L21 TiFe2Ga was studied in PET-OMat-S (machine-learned potential), where its volume equals 12.4 Å³ per atom. As measured, TiFe2Ga (Fm-3m) has a volume of 12.54 Å³/atom (diffraction).

SrScAg2 (P4/mmm) was studied in PET-OMAD-S (machine-learned potential), where its bulk modulus K equals 50 GPa.

GaAl2P2As (P3m1) (under an applied pressure of 2 GPa) was studied in PET-OMat-S (machine-learned potential), where its volume equals 21.2 Å³ per atom.

Al8PAs6Sb (R3m) was studied in PET-OMat-S (machine-learned potential), where its volume equals 24.0 Å³ per atom.